DFT results

Formula; Symmetry; System; lab value; Functional; Result
calcite-type AlBO3; R-3c; -; -; G0W0 with the Bethe-Salpeter equation (from r2SCAN); "G0W0-BSE energy of the first direct exciton 8.24 eV; calculated exciton binding energy Eb accounted for in the optical band gap 1.33 eV"
1T-PtSe2; P-3m1; -; -; optB88-vdW; total magnetic moment per atom 0.00 μB/atom
Tm2SnTe; I4_1/amd; -; -; HSE06; "density ρ 8.48 g cm⁻³; decomposition energy ΔEd (compound minus competing phases) 2 meV/atom"
SbAs3Te6; Cm; -; -; HSE06; calculated minimum direct band gap 0.74 eV
orthorhombic Ru2Ge3; -; chlorine in an interstitial position; -; r2SCAN; "partial atomic volume of a single added Cl atom 23.4 Å^3; change in total magnetic moment of the cell on adding one Cl atom 0.00 Bohr magnetons"
SmPt4Al6; P-6m2; (11-21) surface; -; r2SCAN; surface formation energy 1.59 J/m²
In6Sn7; R-3m; (10-11) surface; -; RPBE; electron work function 3.77 eV
Nb2Se2S; P2_1/m; -; -; r2SCAN+D4; bulk modulus B 83 GPa
Er4AlS2; Cmcm; -; -; r2SCAN; "density ρ 7.71 g cm⁻³; decomposition energy ΔEd (compound minus competing phases) 11 meV/atom; density of states at the Fermi energy 0.57 per eV per atom"
La2ZnO4; Pnma; -; -; r2SCAN; "density ρ 5.61 g cm⁻³; decomposition energy ΔEd (compound minus competing phases) 37 meV/atom; cohesive energy 6.01 eV/atom"
Pr2Rh3Ge; R-3m; (0001) surface; -; r2SCAN; surface formation energy 1.43 J/m²
HfSi53; F-43m; -; -; HSE06; total magnetic moment per atom 0.00 μB/atom
Cu2GaAlTe4; I-4; -; Cu2GaAlTe4 (alloy, I-42d): band gap = 1.45 eV (nanostructure), band gap = 1.65 eV (film, optical absorption); HSE06+D3; "calculated minimum direct band gap 1.89 eV; calculated energy gap including spin-orbit interaction 1.50 eV; density ρ 5.80 g cm⁻³; decomposition energy ΔEd (compound minus competing phases) 0 meV/atom"
Ta4BTe8; Pbam; sulfur in an interstitial position; -; r2SCAN+rVV10; "partial atomic volume of a single added S atom 25.4 Å^3; change in total magnetic moment of the cell on adding one S atom 0.00 Bohr magnetons"
MgHg3S4; P-43m; -; -; HSE06; calculated minimum direct band gap 1.37 eV
Co15B16Sb; Cm; -; -; r2SCAN; calculated E_gap 0.00 eV